When TiSSe (Pmn21, #31) (at the lattice parameters of SnSSe) is calculated with rev-vdW-DF2, the calculated VBM–CBM gap is 0.32 eV.
As measured, unstrained TaC (Fm-3m) has a plasma energy of 7.9 eV (fit to optical phase data). We ran DFT (r2SCAN) on B1 TaC (+1.5% shear, axes [001] and [110]) and found that its electronic density of states near the Fermi level (within about 0.2 eV) is 0.301 states/eV per atom, its mean carrier speed at the Fermi energy is 9.881 10⁵ m/s, its direction-averaged ωp is 8.464 eV, its bulk resistivity × MFP, directional mean is 6.952 10⁻¹⁶ Ω m², its strain energy is 1.546 meV/atom and its shear stress is 3.012 GPa.
We ran PBEsol+D3(BJ) on Ca2SrAs2 (P-3m1, #164) and found that its average high-frequency dielectric constant is 7.438, its directionally averaged long-wavelength refractive index is 2.727 and its Δn (ne − no) is 0.104.
We ran HISS on Au2RhHf (P4/mmm, #123) and found that its frequency of the lowest Γ-point optical mode (negative values denote imaginary frequencies) is 72.69 cm^-1.
We ran rVV10 on GaBr2I (P-1, #2) (pressurized to 6 GPa) and found that its calculated smallest valence-to-conduction band gap at the same k-point is 2.043 eV.
We ran DFT (r2SCAN) on CdZn2S2Se (Cmc21, #36) and found that its frequency of the highest optical mode at Γ in the computed cell is 322.6 cm^-1.
When AlCu2Mo (P4mm, #99) is calculated with MACE-MPA-0 (machine-learned potential), the Hill-averaged shear modulus GH is 50.72 GPa, the Young's modulus (Voigt–Reuss–Hill average) is 138.4 GPa, the second-order elastic constant C11 is 260.9 GPa, the second-order elastic constant C12 is 149.1 GPa, the second-order elastic constant C13 is 153.4 GPa and the second-order elastic constant C33 is 163.1 GPa.
When LaPt4Al3 (R-3m) (+0.75% biaxial strain in the (11-20) plane) is calculated with DFT (r2SCAN), the unit-cell parameter c is 27.12 angstrom, the density is 11.62 g/cm^3, the mean nearest-neighbour (NN) spacing is 2.619 angstrom, the shortest center-to-vertex distance in the Al coordination polyhedron is 2.515 angstrom, the maximum first-shell bond length around aluminum is 2.729 angstrom and the out-of-plane strain normal to (11-20) is -0.642 %.
We ran hybrid DFT (HSE06) on YRu2Sb2 (I4/mmm) and found that its mean atomic volume is 20.6 Å^3/atom.
We ran PET-MAD-S 1.6 (machine-learned potential) on InHg2AgTeSe3 (Cm, #8) and found that its compression modulus is 42 GPa.
When Ag2SnGeCl6 (R3) is calculated with WC, the mean atomic volume is 24.9 Å^3/atom.
We ran hybrid DFT (HSE06) on Ru4MoY3 (P4/mmm, #123) and found that its frequency of the lowest Γ-point optical mode (negative values denote imaginary frequencies) is 61.39 cm^-1.
We ran HISS on CoSrS2O8 (C2/m, #12) and found that its calculated VBM–CBM gap is 6.51 eV.
We ran MACE-MPA-0 (machine-learned potential) on ZrSi3C4 (R3m, #160) (remark: without LO-TO splitting) and found that its highest-frequency Γ mode without LO–TO splitting is 788 cm^-1.
When Al2InN3 (P-3m1, #164) (+2% axial strain in the [1-100] direction) is calculated with DFT (r2SCAN), the calculated VBM–CBM gap is 3.08 eV.
When In3NaP2Te2 (P-4m2, #115) ((001) biaxial strain, ε = -2%) is calculated with hybrid DFT (HSE06) (remark: without LO-TO splitting), the highest-frequency Γ mode without LO–TO splitting is 326 cm^-1.
We ran r2SCAN+SOC on Pt2ZrGe3 (Pm, #6) (remark: doubtful: it includes the strain energy of another functional's geometry) and found that its E_form is -0.38 eV atom⁻¹.
We ran hybrid DFT (HSE06) on PtLaAs (I41md, #109) and found that its electronic density of states near the Fermi level (within about 0.2 eV) is 0.328 states/eV per atom, its Hill-averaged shear modulus GH is 44.31 GPa, its Young's modulus (Voigt–Reuss–Hill average) is 117.8 GPa, its second-order elastic constant C11 is 174.7 GPa, its second-order elastic constant C12 is 75.70 GPa and its second-order elastic constant C13 is 81.24 GPa.
When CdZn4Se2Te3 (R3m) (-1% uniaxial strain along [1-100]) is calculated with HISS+SOC, the calculated smallest valence-to-conduction band gap at the same k-point is 1.130 eV, the strain energy is 0.564 meV/atom and the uniaxial stress (+ tensile, − compressive) is -0.663 GPa.
We ran LDA+SOC on ScHfAu4 (P4/mmm) and found that its electronic density of states near the Fermi level (within about 0.2 eV) is 0.297 states/eV per atom.
We ran r2SCAN+D3(BJ) on ZnSiN2 (R3m) (at 5 GPa) and found that its a is 3.019 angstrom, its unit-cell parameter c is 15.38 angstrom, its density is 4.985 g/cm^3, its mean nearest-neighbour (NN) spacing is 1.759 angstrom, its shortest center-to-vertex distance in the N coordination polyhedron is 1.633 angstrom and its maximum first-shell bond length around nitrogen is 2.062 angstrom.
When ordered MgS0.2Se0.8 (R3m, #160) is calculated with hybrid DFT (HSE06), the E_form is -1.44 eV atom⁻¹.
When Pt2P3N (P21, #4) (-1.5% axial strain in the [010] direction) is calculated with PBE0, the calculated VBM–CBM gap is 1.43 eV.
We ran DFT (r2SCAN) on SiRu2O6 (P-31m) (remark: without LO-TO splitting) and found that its highest-frequency Γ mode without LO–TO splitting is 844 cm^-1.
We ran hybrid DFT (HSE06) on PdCu2Cr (P4/mmm, #123) and found that its compression modulus is 122 GPa.
We ran SG4 on Sn5SSe3Te (R3m) (+1.5% uniaxial strain along [0001]) and found that its calculated VBM–CBM gap is 0.00 eV.
We ran DFT (r2SCAN) on ordered SnZnSe1.5Te0.5 (C2, #5) (remark: doubtful: it relaxed to a cell whose proportions differ from the given one's by over 8%) and found that its mean atomic volume is 27.8 Å^3/atom.
When PtRu (P4/mmm, #123) is calculated with SevenNet-0 (machine-learned potential) (remark: without LO-TO splitting), the highest-frequency Γ mode without LO–TO splitting is 61 cm^-1.
We ran hybrid DFT (HSE06) on SnIn2STe2 (P3m1, #156) and found that its mean atomic volume is 29.3 Å^3/atom.
We ran DFT (PBEsol) on GaZnTi (P-6m2, #187) and found that its E_form is -0.38 eV atom⁻¹.
When Cs2H6GeO6 (R-3, #148) is calculated with optPBE-vdW, the electron effective mass is 0.43 m₀.
We ran SOGGA on Rb4HClBr2 (P2/m, #10) (-3% axial strain in the [001] direction) and found that its mean atomic volume is 35.3 Å^3/atom.